Computed values

According to PET-OMat-S (machine-learned potential), ReFe$_{4}$ [No. 139] has a bulk modulus K of 198 GPa.

According to LDA, In$_{4}$PAsSb$_{2}$ [No. 160] (at 0.5 gigapascals) has a theoretical band gap of 0.0 eV.

At the PBEsol level, In$_{2}$Ga$_{2}$Sb$_{3}$As [No. 156] shows a lowest ω$_{opt}$(Γ) (< 0 if imaginary) of 29.54 cm⁻¹.

At the optB86b-vdW level, Ir$_{3}$PtAl$_{4}$ [No. 47] shows a DOS within ~0.2 eV of E$_{F}$ of 0.216 states/eV per atom.

According to PBEsol, CuTe2 [Pnnm] has an e-ph coupling constant of 0.629 and an electronic mean free path at T = 300 K of 4.663 nm. When CuTe2 (Pa-3) is measured, the electron–phonon coupling constant is 0.5 (by McMillan's formula, from Tc and the Debye temperature).

According to PBEsol, ScTiNi4Al2 [P4/mmm] has a stiffness matrix element C33 of 217.3 GPa, a stiffness matrix element C44 of 89.12 GPa, a Poisson's ratio (Voigt–Reuss–Hill average) of 0.310, a longitudinal sound velocity v$_{l}$ (polycrystalline) of 6.415 km/s, a transverse elastic wave velocity in the polycrystal of 3.368 km/s and a Debye temperature (elastic) of 478.4 K.

At the MACE-MPA-0 (machine-learned potential) level, Ag$_{2}$CdGeSeTe$_{3}$ [No. 8] (uniaxial strain ε = +1% along [100]) shows a volume per atom of 32 Å3/atom.

At the MACE-MPA-0 (machine-learned potential) level, AlB2-type ZrB2 [P6/mmm] (-0.5% biaxial strain in the (10-10) plane) (remark: without LO-TO splitting) shows a maximum zone-center phonon frequency (no LO-TO splitting) of 726 cm⁻¹.

According to PBEsol, K$_{2}$NaBr$_{3}$ [No. 71] has a formation energy per atom of -1.8 eV per atom.

At the HSE06 level, GaAlB$_{2}$P$_{4}$ [No. 38] shows a lattice parameter along the a axis of 3.483 Å, a lattice parameter b of 6.960 Å, a c of 10.37 Å, a density of 3.201 g cm⁻³, an average nearest-neighbor distance of 2.112 Å and a distance from phosphorus to the closest atom in its first coordination shell of 2.048 Å.

At the rVV10 level, Mg$_{4}$NbPN$_{6}$ [No. 8] shows a hole effective mass (harmonic mean over directions) of 1.638 m_0.

At the HSE06 level, InAlAsSb [No. 25] (at 2 gigapascals) shows a theoretical lowest direct band-gap energy E$_{dir}$ of 0.950 eV.

At the mBJ level, TiAuIn [F-43m] shows an electron effective mass of 0.67 m_0.

At the HSE06 level, AlTaGe [P4/nmm] (on the lattice of MgTaGe) shows a DOS within ~0.2 eV of E$_{F}$ of 0.402 states/eV per atom.

At the r2SCAN level, BeCd2Zn2Te5 [R3m] (remark: doubtful: two programs disagree under PBEsol) shows a c of 54.30 Å.

According to r2SCAN, MgZn$_{2}$O$_{3}$ [No. 156] (at 15 gigapascals) has a volume per atom of 11 Å3/atom.

At the optB88-vdW level, Mg$_{2}$Si$_{3}$ [No. 58] shows a volume per atom of 20 Å3/atom.

At the vdW-DF-cx level, FrKI$_{2}$ [No. 166] ((0001)-plane biaxial strain: -3%) shows a theoretical lowest direct band-gap energy E$_{dir}$ of 3.697 eV.

According to MACE-MPA-0 (machine-learned potential), Sc$_{2}$Au$_{3}$Cu [No. 99] has a volume per atom of 18 Å3/atom.

According to GW (G₀W₀@HSE06), CsIF6 [R-3] (+1% biaxial strain in the (10-10) plane) has a theoretical band gap of 7.4 eV.

At the LDA level, CsSrF$_{3}$ [No. 167] (remark: doubtful: it includes the strain energy of another functional's geometry) shows a formation energy per atom of -3.6 eV per atom.

According to PBEsol, SrPb$_{5}$Te$_{6}$ [No. 12] (at 1.5 gigapascals) (remark: without LO-TO splitting) has a maximum zone-center phonon frequency (no LO-TO splitting) of 134 cm⁻¹.

At the PBEsol level, Ti$_{4}$AuAg [No. 123] shows a product of resistivity and electron mean free path in the ab plane of 17.66 10⁻¹⁶ Ω m², a ρλ along the c-axis of 13.72 10⁻¹⁶ Ω m², a Poisson's ratio (Voigt–Reuss–Hill average) of 0.330, a longitudinal sound velocity v$_{l}$ (polycrystalline) of 4.991 km/s, a transverse elastic wave velocity in the polycrystal of 2.513 km/s and a Debye temperature (elastic) of 328.9 K.

At the HSE06 level, Rb$_{2}$PdCl$_{4}$ [No. 123] (lattice parameters set to K$_{2}$PdCl$_{4}$ values) shows a theoretical lowest direct band-gap energy E$_{dir}$ of 3.195 eV.

At the r2SCAN+SOC level, AuCu$_{4}$Ag [No. 216] shows a formation energy per atom of 0.0 eV per atom.

At the HSE06 level, InAl3Ga3P4Sb3 [Cm] shows a theoretical band gap of 0.9 eV.

According to r2SCAN, CsK$_{2}$Br$_{3}$ [No. 71] (at 6 gigapascals) (remark: without LO-TO splitting) has a maximum zone-center phonon frequency (no LO-TO splitting) of 187 cm⁻¹.

At the PET-OMat-S (machine-learned potential) level, Zr$_{2}$VAl$_{3}$ [No. 166] shows a polycrystalline shear modulus in the Voigt-Reuss-Hill approximation of 67.04 GPa, a VRH-averaged elastic modulus E of 165.7 GPa, a stiffness matrix element C11 of 187.1 GPa, a stiffness matrix element C12 of 60.44 GPa, a stiffness matrix element C13 of 64.50 GPa and a stiffness matrix element C33 of 188.0 GPa.

According to LDA, Ti2GeSi2 [Immm] has a formation energy per atom of -0.6 eV per atom.

At the PBEsol level, Ba$_{3}$SrHf$_{4}$O$_{12}$ [No. 38] ((001)-plane biaxial strain: +1.2%) shows a strain-induced change in total energy of 3.805 meV per atom and an average in-plane stress (tensile positive) of 3.521 GPa.

According to HSE06, SrCuSeF [No. 129] has a lowest ω$_{opt}$(Γ) (< 0 if imaginary) of 63.27 cm⁻¹.

According to PBEsol, Rh$_{3}$Ga [No. 221] has a stiffness matrix element C44 of 116.3 GPa, an orientationally averaged unscreened plasma frequency of 5.028 eV, a product of resistivity and electron mean free path, averaged over directions of 7.331 10⁻¹⁶ Ω m² and a Poisson's ratio (Voigt–Reuss–Hill average) of 0.386.